Computed values

When PdCo2Pt3Ni2 [P4mm, no. 99] is calculated with EAM (force field), the isotropic shear modulus μ (Hill approximation) is 60.82 GPa, the Young's modulus E in the Hill approximation is 166.3 GPa, the c11 is 305.8 GPa, the c12 is 143.1 GPa, the c13 is 188.0 GPa and the c33 is 236.0 GPa.
When ScGa2AlO6 [R3] is calculated with MACE-MPA-0 (machine-learned potential), the isotropic shear modulus μ (Hill approximation) is 85.07 GPa, the Young's modulus E in the Hill approximation is 222.2 GPa, the c11 is 336.0 GPa, the c12 is 155.5 GPa, the c13 is 113.0 GPa and the c33 is 296.0 GPa.
Experimentally, AlSb (F-43m) has a shear modulus of 33 GPa (polycrystal, 298 K), a Young's modulus of 83 GPa (polycrystal, 298 K), a C11 of 87.69 GPa (single crystal, 298 K), a C12 of 44.27 GPa (single crystal, 300 K) and a C44 of 40.76 GPa. We ran TPSS on AlSb [F-43m, no. 216] and found that its isotropic shear modulus μ (Hill approximation) is 29.55 GPa, its Young's modulus E in the Hill approximation is 74.47 GPa, its c11 is 79.28 GPa, its c12 is 37.96 GPa and its c44 is 37.56 GPa.
When Mg2SnGeO6 [R3] is calculated with rigid-ion Morse (force field), the isotropic shear modulus μ (Hill approximation) is 78.91 GPa, the Young's modulus E in the Hill approximation is 204.2 GPa, the c11 is 328.6 GPa, the c12 is 130.3 GPa, the c13 is 85.09 GPa and the c33 is 251.2 GPa.